Task: estimate the DFT-PBE result for hercynite (FeAl2O4) (uniaxial strain ε = +2% along [110]).
Answer: largest atomic spin magnetic moment 3.485 Bohr magnetons, strain energy 2.272 meV atom⁻¹ and uniaxial stress (tension positive) 3.997 GPa

Q: What does DFT-r2SCAN give for TaVS5 (space group I4mm) (at 2 GPa)?
A: The N(E) within ~0.2 eV of EF is 0.536 states/eV per atom.

Task: estimate the DFT-PBEsol result for rhombohedral Ge3Si3N8 (space group R3).
Answer: CBM effective mass 0.35 mₑ

Q: What does MACE-MPA-0 (machine-learned potential) give for monoclinic MnGaSe2Cl (space group P2/m) (remark: not the ground state)?
A: The atomic volume is 24 Å3/atom.

Q: What does SevenNet-l3i5 (machine-learned potential) give for CSi2O6 (space group C2)?
A: The min. optical phonon freq. at Γ (imag. as negative) is 122.4 cm^-1.

Task: estimate the PBE0 result for Ga4PAsSb2 (space group Cm) (-3% biaxial strain in the (001) plane).
Answer: calculated band-gap energy 1.4 eV

Task: estimate the rSCAN result for trigonal ZrMoSeTe3 (space group P3m1).
Answer: calculated band-gap energy 0.0 eV

Q: What does DFT-r2SCAN give for Ag2Nb3S6Te (space group Amm2) (-1.5% biaxial strain in the (001) plane)?
A: The longest Ag bond length in the first coordination shell is 2.507 Å and the εzz (z normal to the (001) plane) is 0.949 %.

Q: What does DFT-r2SCAN give for LaPd2Ge2 (space group I4/mmm)?
A: The N(E) within ~0.2 eV of EF is 0.501 states/eV per atom.

Task: estimate the PET-OMAD-S+D3(BJ) (machine-learned potential) result for trigonal Sn3GeS4Se4 (space group P-3m1).
Answer: atomic volume 21 Å3/atom

Q: What does PBE+D3(BJ) give for orthorhombic TaWMo2Se8 (space group Pmm2)?
A: The atomic volume is 20 Å3/atom.

Q: What does DFT-r2SCAN give for trigonal TiSiC2 (space group P3m1) (-1.5% (0001) biaxial strain)?
A: The hole eff. mass (directional harmonic avg.) is 0.673 mₑ, the strain energy is 7.557 meV atom⁻¹ and the half-trace of the in-plane stress tensor (compression negative) is -6.498 GPa.

Q: What does DFT-PBEsol give for monoclinic Ge2Bi2SeTe4 (space group Cm) (remark: without LO-TO splitting)?
A: The maximum zone-center phonon frequency (no LO-TO splitting) is 156 cm^-1.

Q: What does DFT-PBE give for tetragonal GeSi11 (space group P-4m2) (+1.2% (001) biaxial strain)?
A: The CBM effective mass is 0.27 mₑ.

Q: What does RPBE give for hexagonal Ti (space group P6/mmm) (remark: doubtful: it includes the strain energy of another functional's geometry)?
A: The total energy relative to the hexagonal close-packed (A3) phase is 1.21 meV atom⁻¹.

Task: estimate the DFT-PBE result for Li4AuInSn2 (space group R-3m).
Answer: mass per unit volume 6.513 g cm⁻³, average nearest-neighbor distance 2.801 Å, a-axis lattice constant 4.701 Å, c 23.06 Å and mean distance between the gold site and the 8 closest atoms 2.834 Å

Task: estimate the HSE06@PBE result for InAlN2 (space group P3m1) (+1.5% uniaxial strain along [0001], other dimensions held).
Answer: calculated band-gap energy 1.9 eV
In experiments on Al0.5In0.5N (alloy, wurtzite, P63mc), the optical gap is 2.56 eV (film, sputtered on sapphire, degenerate n-type 10^20-10^21 cm-3, Burstein-Moss shifted).

Task: estimate the DFT-r2SCAN result for trigonal Zn2SeTe (space group P3m1).
Answer: ΔHf -0.7 eV per atom

Task: estimate the rev-vdW-DF2 result for hexagonal BaReO3 (space group P63/mmc) (remark: doubtful: it includes the strain energy of another functional's geometry).
Answer: ΔHf -2.1 eV per atom

Task: estimate the DFT-PBE result for monoclinic GeSi2N4 (space group Pm) (+2% (001) biaxial strain).
Answer: hole eff. mass (directional harmonic avg.) 1.157 mₑ and half-trace of the in-plane stress tensor (compression negative) 7.835 GPa

Task: estimate the DFT (LDA) result for rhombohedral Sb (space group R-3m).
Answer: atomic volume 30 Å3/atom
Measurements on it find a volume of 30.20 Å³/atom (diffraction).

Q: What does HSE06@PBE give for InAlP2 (space group P-4m2) (+0.8% biaxial strain in the (001) plane)?
A: The calculated Eg (direct) is 2.305 eV.
Experimentally, Al0.5In0.5P (alloy, F-43m) has a smallest direct gap of 2.69 eV (film, 5 K).

Q: What does DFT-PBE give for CoNiSi4 (space group R-3m) (-0.75% uniaxial strain along [11-20])?
A: The mean ε_trans is 0.223 %.

Q: What does DFT-PBEsol give for L10 PdZn?
A: The atomic volume is 14 Å3/atom.
Experimentally, it has a volume of 14.06 Å³/atom (diffraction).